Calculated properties

| crystal | symmetry | method | result | measured |
|---|---|---|---|---|
| Ba3Pd4Ge2 (barium palladium germanide) | C2/m | r²SCAN | average volume per atom 25.1 Å³ per atom | - |
| Ac(CN2)Br | P2_1/m | HSE06 | computed lowest direct bandgap 5.26 eV; computed band gap including spin-orbit coupling 4.92 eV; computed smallest direct gap including spin–orbit coupling (SOC) 5.26 eV | - |
| chromium antimony triselenide | Pnma | HSE06 | computed Eg 1.24 eV | band gap 0.7 eV (polycrystal, resistivity against temperature) |
| LaAlV2O8 (lanthanum aluminum vanadium oxide) | P-3m1 | r²SCAN | in-plane electron effective mass m*ab 5.3 m_0; electron effective mass along [001] 11 m_0 | - |